DFT results

| Crystal | Symmetry | System | Theory | Remark | Result | experiment |
|---|---|---|---|---|---|---|
| NdTm3S6 | No. 11 | - | r2SCAN meta-GGA | - | cell volume per atom 22.9 Å³/atom | - |
| Cs2Pt(IO3)6 | No. 148 | - | r2SCAN meta-GGA | - | magnetic moment 0.00 μB/atom | - |
| AlAsO4 | No. 82 | - | r²SCAN+rVV10 | - | conduction-band effective mass 0.55 mₑ | - |
| Hf4ON | No. 14 | - | r2SCAN meta-GGA | - | elongation of the equilibrium crystal habit 1.07; flatness of the minimum-surface-energy crystal shape 1.1; weighted surface energy of the Wulff shape 2.019 J m⁻²; formation energy ΔE_f for a 5 nm crystallite -1.370 eV/atom; sphericity of the Wulff shape 0.94 | - |
| Er2TeS | R3m | (01-12) surface | RPBE | on the Er side of (01−12), nearest to Er | E_a(H2(g) dissociative adsorption, RPBE) 0.08 eV; RPBE transition-state energy for H2 dissociation 0.08 eV | - |
| ordered CuGa0.5Al0.5O2 | No. 164 | - | r2SCAN meta-GGA | - | shear modulus μ 76 GPa; Young modulus 200 GPa | - |
| La3PtSn(301) | No. 62 | - | r²SCAN+rVV10 | - | surface energy per unit area 0.92 J m⁻² | - |
| Co2Mn3O8(101) | No. 31 | - | r2SCAN meta-GGA | may be polar | surface energy per unit area 1.31 J m⁻² | - |
| Ta4Tc | No. 166 | - | r2SCAN meta-GGA | - | magnetic moment 0.00 μB/atom | - |
| Sc2Mg3Ru | No. 123 | - | r²SCAN+rVV10 | - | elongation of the equilibrium crystal habit 1; flatness of the minimum-surface-energy crystal shape 1.442; fraction of the Wulff shape covered by the predominant {hkl} family 30 %; weighted surface energy of the Wulff shape 1.24 J m⁻²; formation energy ΔE_f for a 5 nm crystallite -0.072 eV/atom; sphericity of the Wulff shape 0.93 | - |
| Sr2Mg(AsO4)2 | No. 14 | - | r2SCAN meta-GGA | - | shear modulus μ 30 GPa; Young modulus 79 GPa | - |
| LaMg3Rh(11-1) | No. 11 | - | r2SCAN meta-GGA | - | work function 2.71 eV | - |
| Zr3O | R-3c | temperature: 1200 | PET-MAD, by classical dynamics | - | linear thermal expansivity α averaged over 300–1200 K in MD with a foundation potential 9.5 ×10⁻⁶ K⁻¹ | - |
| Nb2Co12P7 | No. 174 | - | r2SCAN meta-GGA | - | ΔE_f -0.59 eV/atom | - |
| GaHf23N12 | No. 25 | - | r2SCAN meta-GGA | - | mass per unit volume 13.05 g cm⁻³; formation energy with respect to competing phases 133 meV/atom; atomisation energy per atom 7.00 eV/atom; DOS(E_F) 0.41 per eV per atom | - |
| rhombohedral Al4C3 | No. 166 | - | a search for surface states (r²SCAN) | - | computed in-gap extent of unoccupied surface states below the bulk CBM 0.08 eV; computed extent of occupied surface states into the band gap 0.01 eV; computed part of the energy gap E_g taken up by surface states 0.09 eV | - |
| Y4Pb2C(001) | No. 139 | - | r2SCAN meta-GGA | - | surface energy per unit area 0.61 J m⁻² | - |
| ordered LaGa0.125Al0.875O3 | No. 148 | - | HSE06 hybrid DFT | - | magnetic moment 0.00 μB/atom | - |
| YZr4N6 | Cmcm | - | r²SCAN+rVV10 | - | bulk modulus B_0 221 GPa | - |
| tohdite (Al5O7(OH)) | - | (10-10) surface | r2SCAN meta-GGA | - | r2SCAN energy change on adsorption of H2 without dissociation -0.06 eV | - |
| arsenopyrite FeAsS | - | - | r2SCAN meta-GGA | - | bulk modulus B_0 152 GPa | bulk modulus = 123 GPa (powder, synchrotron X-ray diffraction in a diamond anvil cell to 28.2 GPa) |
| Fe15Ir | Pm-3m | interstitial O | r2SCAN meta-GGA | with a doubt in its output | binding energy of a single interstitial O atom 1.44 eV | - |
| Mg2HgZnS4 | I-42m | - | r2SCAN meta-GGA | - | bulk modulus B_0 63 GPa | - |
| BaLa2O4 | Pnma | ion: Cu, by: interstitial, directions: 1 | HSE06 (on a learned potential's structures, which DFT didn't relax again where its forces were small, with any size correction from that potential's own relaxations, and in HSE06's lattice) | - | HSE06 diffusion barrier for interstitial copper along the most favourable path 1.152 eV | - |
| Ca2MoO5 | No. 5 | - | r2SCAN meta-GGA | - | computed minimum direct energy gap 3.39 eV | - |
| Zr4Cd2N(110) | No. 227 | - | r²SCAN+rVV10 | - | surface energy per unit area 1.84 J m⁻² | - |
| MoB3 | No. 166 | dilute Mg solute | r2SCAN meta-GGA | - | magnesium heat of solution 0.84 eV; Mg solution enthalpy at saturation 2.19 eV; Mg impurity relaxation volume Ω_rel 3.0 Å^3 | - |
| YHfN2 | R-3m | interstitial C | r2SCAN meta-GGA | - | C-induced change in net cell magnetic moment (one atom added) 0.00 μB | - |
| Tl2TiO3 | No. 62 | - | HSE06 hybrid DFT | - | magnetic moment 0.00 μB/atom | - |
| Ga2Ti2O7 | P21/c | (011) surface | r2SCAN meta-GGA | - | surface energy per unit area 1.01 J m⁻² | - |
| CaIrSi2(001) | No. 63 | - | r2SCAN meta-GGA | - | work function 4.04 eV | - |
| BiInSe | No. 62 | - | the study of doping limits (r²SCAN, against HSE06's band edges) | - | n-type doping limit below the conduction band minimum -0.54 eV | - |